Calculated properties

Task: estimate the GGA-PBE result for BaSrZr2O6 (Pmm2).
Answer: average volume per atom 14.8 Å3/atom

Q: What does GGA-PBEsol give for half-Heusler MnPtSn (F-43m) (+2% biaxial strain in the (111) plane)?
A: The lattice parameter a is 6.153 angstrom, the theoretical density is 10.53 g/cm^3, the mean NN distance is 2.634 angstrom, the shortest bond length from Mn to its first coordination sphere is 2.624 angstrom, the maximum distance from Mn to its first-shell neighbors is 2.678 angstrom and the out-of-plane strain ε_⊥ for the (111) orientation is -2.346 %.
In experiments on unstrained MnPtSn (F-43m), a = 6.263 Å (diffraction).